DFT results

Formula; Symmetry; Method; Remark; Average volume per atom [Å³ per atom]; measured
ErFeO3 orthoferrite; -; LDA; -; 9.6; volume 11.15 Å³/atom (diffraction)
TaCl3; C2/m; r²SCAN; -; 24.4; TaCl3 (Fd-3m): volume 41.17 Å³/atom (diffraction)
Na2SiO3; Cmc21; PBE; -; 13.3; volume 12.58 Å³/atom (diffraction)
silver dimolybdate; P-1; PBE; it relaxed far from the starting structure; 14.6; volume 13.36 Å³/atom (diffraction)
α-NaFeO2-type KBiSe2; -; r²SCAN+rVV10; -; 30.0; volume 30.22 Å³/atom (298 K, diffraction)
cubic silicon hexaboride; -; optB86b-vdW; -; 10.1; volume 10.06 Å³/atom (diffraction)
NdScO3; Pnma; r²SCAN+D4; -; 12.9; volume 12.91 Å³/atom (diffraction)
InAlP2; I-42d; vdW-DF3-opt2; -; 23.0; -
Yb2CdS4; Fd-3m; r²SCAN0; -; 24.4; volume 24.24 Å³/atom (diffraction)
Na2B8O13; P21/c; PET-OMATPES (a learned potential that was trained on r²SCAN), at its own relaxed structure and not DFT's; -; 10.3; volume 10.60 Å³/atom (diffraction)
beta-iron(II) sulfate; -; r²SCANh; -; 11.8; volume 11.81 Å³/atom (293 K, diffraction)
α-aluminum oxide; -; r²SCAN+D4; -; 8.4; volume 8.50 Å³/atom (diffraction)
α-anhydrous borax; P-1; vdW-DF3-opt2; -; 11.2; volume 11.34 Å³/atom (298 K, diffraction)
Heusler Ru2HfSn; Fm-3m; HSE06+D3; -; 15.7; -
lithium thiogermanate; Pnma; r²SCAN; -; 18.7; volume 18.59 Å³/atom (diffraction)
tetragonal FeTe; P4/nmm; vdW-DF2; -; 26.9; FeTe (P63/mmc): volume 17.67 Å³/atom (diffraction)
otavite (cadmium carbonate); R-3c; optB88-vdW; -; 11.7; volume 11.39 Å³/atom (diffraction)
beta-strontium cyanamide; -; PBEsol; -; 16.9; volume 17.12 Å³/atom (293 K, diffraction)
cubic perovskite barium zirconate; -; revTPSS; -; 14.9; volume 14.73 Å³/atom (diffraction)
GdRh2; Fd-3m; PBE; -; 18.1; -
orthorhombic perovskite silver niobate; Pbcm; SCAN; -; 12.2; volume 12.15 Å³/atom (292 K, diffraction)
double perovskite barium magnesium tungstate; -; SCAN; -; 13.2; volume 13.35 Å³/atom (diffraction)
silver molybdate; Fd-3m; r²SCAN0; -; 14.4; volume 14.45 Å³/atom (298 K, diffraction)
hexavanadium tridecaoxide; C2/m; r²SCANh; -; 11.3; volume 11.49 Å³/atom (diffraction)
D022 NbAl3; I4/mmm; PBE0; -; 15.7; -
LiOH; P4/nmm; optB88-vdW; -; 8.9; volume 9.08 Å³/atom (diffraction)
Cs2ZnGe3S8; P21/c; PBE; -; 31.0; volume 27.55 Å³/atom (293 K, diffraction)
iridium(III) sulfide; Pbcn; r²SCAN+D3; -; 15.6; -
filled skutterudite EuRu4Sb12; -; r²SCANh; -; 23.7; -
Ag6Mo10O33; P-1; BLYP; it relaxed far from the starting structure; 16.3; volume 13.71 Å³/atom (diffraction)
Zr2Ga; I4/mcm; PBE0; -; 20.3; volume 20.39 Å³/atom (diffraction)
TlInP2Se6; P-1; LDA; -; 24.7; volume 26.06 Å³/atom (175 K, diffraction)